Calculated properties

tetragonal CdCrO4 (cadmium chromium oxide) (No. 141) was studied in PBEsol, where its CBM effective mass equals 9.00 m_0.
cubic intermetallic Ag2CoSn (No. 225) was studied in LDA, where its density of states within about 0.2 eV of the Fermi energy equals 1.028 states/eV per atom, its mean magnitude of the group velocity on the Fermi surface equals 3.111 10⁵ m/s, its degree of spin polarisation around EF equals -57.37 % and its max. atomic spin moment ms equals 0.994 Bohr magnetons.
Within PBE, hexagonal Pd3Ir3GeSi2 (No. 174) is found to have a calculated E_gap of 0.0 eV.
Within GW (G0W0@PBEsol), trigonal Ga2PAs (No. 156) is found to have a calculated smallest valence-to-conduction band gap at the same k-point of 1.752 eV. When GaP0.5As0.5 (alloy, F-43m) is measured, the smallest direct gap is 2.04 eV (polycrystal, 1e+17 carriers per cm³, 300 K, electroreflectance).
monoclinic HfNbSn2S8 (hafnium niobium tin sulfide) (No. 8) was studied in PBE+D3(BJ), where its shortest Hf–neighbor distance in the first coordination shell equals 2.528 Å and its maximum distance from Hf to its first-shell neighbors equals 2.583 Å.
ZrTa4C5 (C2/m) (+2.4% biaxial strain in the (001) plane, other dimensions held) was studied in PET-MAD-S 1.6 (machine-learned potential), where its strain energy equals 24.62 meV per atom and its average in-plane stress (σxx + σyy)/2 (tensile > 0) equals 13.45 GPa.
Within LDA, monoclinic intermetallic AuInSn (No. 8) is found to have a lattice parameter along the a axis of 15.41 Å, a unit cell dimension b of 4.590 Å, a c of 6.540 Å, a mass density of 10.19 g/cm³, an average distance from each atom to its closest neighbor of 2.818 Å and a lattice angle β of the conventional cell of 114.5 degrees.
Within LDA, tetragonal LaYAl2O6 (lanthanum yttrium aluminum oxide) (No. 121) (remark: doubtful: it includes the strain energy of another functional's geometry) is found to have a heat of formation of -3.7 eV/atom.
Within r²SCAN, CsH2PO4 (P21/m) is found to have a calculated smallest valence-to-conduction band gap at the same k-point of 6.089 eV.
rhombohedral Bi2Se3 was studied in PBE+D3 (remark: doubtful: the gap is so narrow that the bands may be crossed or inverted), where its calculated E_gap equals 0.1 eV. Experiment gives Bi2Se3 (R-3m) a band gap of 0.27 eV (tetradymite, 298 K).
Within LDA, alpha-Sn (No. 227) is found to have a mass density of 5.837 g/cm³, an average distance from each atom to its closest neighbor of 2.799 Å, a lattice parameter along the a axis of 6.465 Å and an average nearest-neighbor distance at the 4-coordinate Sn site of 2.799 Å. Experimentally, it has a density of 5.75 g/cm³ (grey, diamond, 298 K) and a = 6.489 Å (α (gray tin, diamond cubic), 298 K).
Within AM05, tetragonal HfWO4 (hafnium tungsten oxide) (No. 123) is found to have a density of states within about 0.2 eV of the Fermi energy of 0.708 states/eV per atom.
Within r2SCANh, tetragonal BaSrTi2O6 (barium strontium titanium oxide) (No. 123) (remark: doubtful: it includes the strain energy of another functional's geometry) is found to have an E − E(Amm2 ordering) of 8.693 meV per atom.
Within revTPSS, rutile WO2 (No. 136) is found to have a volume per atom of 11 A^3/atom. Experiment gives WO2 (P21/c) a volume of 11.09 Å³/atom (diffraction).
Within MACE-MPA-0 (machine-learned potential), monoclinic La2ScInO6 (lanthanum scandium indium oxide) (No. 14) (+1.2% biaxial strain in the (001) plane) is found to have a strain energy of 3.040 meV per atom and an average in-plane stress (σxx + σyy)/2 (tensile > 0) of 2.876 GPa.
Within PBEsol, orthorhombic CoNiF4 (cobalt nickel fluoride) (No. 65) (+2.4% biaxial strain in the (001) plane) is found to have a max. atomic spin moment ms of 2.610 Bohr magnetons.
orthorhombic intermetallic Ru3Al (No. 71) was studied in PBEsol, where its heat of formation equals -0.1 eV/atom.
Within PBE, tetragonal perovskite SrRuO3 (No. 140) (+1.2% biaxial strain in the (001) plane) is found to have a lattice parameter along the a axis of 5.621 Å, a c of 7.956 Å, a mass density of 6.255 g/cm³, an average distance from each atom to its closest neighbor of 2.118 Å, a shortest Sr–neighbor distance in the first coordination shell of 2.582 Å and a maximum distance from Sr to its first-shell neighbors of 3.063 Å. As measured, unstrained SrRuO3 (orthorhombic perovskite, Pnma) has a density of 6518 kg/m³.
orthorhombic intermetallic Ag3Cu3Sn2 (No. 25) (+2% biaxial strain in the (001) plane) was studied in MACE-MPA-0 (machine-learned potential), where its volume per atom equals 17 A^3/atom.
rhombohedral InGaZnO4 (indium gallium zinc oxide) (No. 160) was studied in PBEsol, where its lowest zone-center optical phonon frequency (negative if imaginary) equals 86.46 cm-1.
Within PBEsol, rock-salt ZrN (No. 225) (at 5 GPa) is found to have a volume per atom of 12 A^3/atom. As measured, ZrN (Fm-3m) at ambient pressure has a volume of 11.99 Å³/atom (diffraction).
HgZnS2 (R3m) (+3% biaxial strain in the (0001) plane) was studied in PBE, where its lattice parameter along the a axis equals 4.149 Å, its c equals 19.58 Å, its mass density equals 5.633 g/cm³, its average distance from each atom to its closest neighbor equals 2.437 Å, its shortest Zn–neighbor distance in the first coordination shell equals 2.345 Å and its maximum distance from Zn to its first-shell neighbors equals 2.481 Å.
hexagonal HfTaN2 (hafnium tantalum nitride) (No. 187) was studied in PET-OMat-S (machine-learned potential), where its heat of formation equals -1.4 eV/atom.
rhombohedral Nb2CN (No. 166) was studied in PBEsol, where its density of states within about 0.4 eV of the Fermi energy equals 0.323 states/eV per atom and its E − E(P4/mmm ordering) equals -26.90 meV per atom.
Sr2RuNbO6 (P4/mmm) was studied in LDA (remark: doubtful: it includes the strain energy of another functional's geometry), where its heat of formation equals -2.8 eV/atom.
Within r²SCAN, orthorhombic Si3C2Ge (No. 44) (-4.5% biaxial strain in the (001) plane) is found to have a calculated E_gap of 0.0 eV.
Within PET-OMAD-S (machine-learned potential), tetragonal KNaAl2Te4 (potassium sodium aluminum telluride) (No. 97) (-1.5% uniaxial strain along [001]) is found to have a lowest zone-center optical phonon frequency (negative if imaginary) of 50.40 cm-1.
rhombohedral Au3AsSe3 (No. 161) was studied in r²SCAN, where its volume per atom equals 24 A^3/atom.
A sheet of InS was studied in WC (remark: without LO-TO splitting), where its maximum zone-center phonon frequency (no LO-TO splitting) equals 296 cm-1.
orthorhombic intermetallic CaCdZn (No. 46) (+3% biaxial strain in the (001) plane, other dimensions held) was studied in PBE, where its density of states within about 0.2 eV of the Fermi energy equals 0.616 states/eV per atom and its average in-plane stress (σxx + σyy)/2 (tensile > 0) equals 2.610 GPa.
Janus PtSSe (+1.6% biaxial strain in the (0001) plane) was studied in LDA, where its calculated E_gap equals 0.0 eV.
Within PBEsol, monoclinic Ti2CN (No. 12) (C2/m order) is found to have a calculated E_gap of 0.0 eV.